We ran PBE+D3(BJ) on zinc-blende aluminum arsenide (F4̄3m, No. 216) and found that its theoretical maximum gap around the Fermi energy is 1.500 eV and its theoretical ε(lowest unoccupied) − ε(highest occupied) is 1.500 eV. In experiments on AlAs (F-43m), the band gap is 2.13 eV (zincblende, 300 K, indirect). When HgTe (F-43m) is calculated with DFT-PBEsol, the cell length a is 6.517 Å. In the lab, it shows a = 6.453 Å (zincblende, 300 K). When monoclinic In₃Ga₃AsPSb₄ (Cm, No. 8) is calculated with PBE+D3(BJ) (remark: doubtful: it includes the strain energy of another functional's geometry), the mixing enthalpy with respect to Cm In₃Ga₃As₂Sb₄ and Cm In₃Ga₃P₂Sb₄ is 2.582 meV per atom. When cubic K₂WCl₆ (potassium hexachlorotungstate(IV)) (Fm3̄m, No. 225) is calculated with DFT-r2SCAN, the cell volume per atom is 26 Å^3/atom. When the (001) surface of HfTiO4 (P2/c) (10.2 Å film) is calculated with DFT-PBEsol, the electron affinity χ is 4.1 eV. We ran DFT-PBE on B substituting for C (next to 6 Ti) in Ti3NbAl2C2 (P3m1) (1 in 8) and found that its cell length a is 3.082 Å, its cell length c is 13.87 Å, its doped-site bond distance d_avg, averaged over the 6 nearest neighbours is 2.163 Å and its change in average atomic volume is 0.905 %. When Ti4Fe3Co (Im-3m) is calculated with DFT-PBE, the magnetization M is 0.1 μ_B/atom. We ran DFT-r2SCAN on the point defect Cd(Al) (6-fold site) in orthorhombic InGaAl₂Sb₄ (P222, No. 16) (1-in-8 replacement) and found that its cell length a is 3.198 Å, its b-axis lattice constant is 7.855 Å, its cell length c is 7.872 Å, its doped-site bond distance d_avg, averaged over the 6 nearest neighbours is 3.203 Å and its change in average atomic volume is 0.637 %. We ran DFT-PBEsol on monoclinic yttrium niobate and found that its cell length a is 6.996 Å, its b-axis lattice constant is 10.91 Å, its cell length c is 5.057 Å and its ∠(a, c) of the conventional cell is 131.3 degrees. Measurements on it find a = 7.645, b = 10.999, c = 5.317 Å (structure refinement by Weitzel & Schröcke, on the paper's own axes). We ran optB88-vdW on a (111)-oriented fcc palladium surface (film 11.2 angstroms in thickness) and found that its density of states within about 0.2 eV of the Fermi energy is 2.174 states/eV per atom. We ran DFT-PBE on a (010)-oriented orthorhombic Ta₂NbCN₂ surface (Amm2, No. 38) (film 4.6 angstroms in thickness) and found that its surface energy σ is 3.2 J/m². When a (001)-oriented rock-salt tin(II) telluride surface (Fm3̄m, No. 225) (film 19.2 angstroms in thickness) is calculated with HSEsol (remark: doubtful: the step to a band edge, which was taken from another method's bands, may not hold here), the theoretical minimum direct energy gap is 0.754 eV. Measurements on bulk SnTe (NaCl type, Fm-3m) find a band gap of 0.18 eV (300 K). We ran DFT-PBEsol on a (100)-oriented tetragonal CeRuPO surface (P4/nmm, No. 129) (film 4.0 angstroms in thickness) and found that its electron work function is 4.2 eV. We ran r2SCAN+D3(BJ) on a two-dimensional crystal of trigonal VSe₂ (vanadium diselenide) (P3̄m1, No. 164) (thickness of 2 layers) and found that its energy of cleavage is 0.5 J/m². We ran DFT-PBE on the point defect Sc(Ta) (site 3 of 3) in trigonal ZrTa₅C₆ (P3̄m1, No. 164) (20% Sc doping) and found that its density of states within about 0.4 eV of the Fermi energy is 0.267 states/eV per atom. We ran PBE0 on trigonal CdZnSeTe (P3m1, No. 156) and found that its theoretical maximum gap around the Fermi energy is 2.547 eV and its theoretical ε(lowest unoccupied) − ε(highest occupied) is 2.547 eV.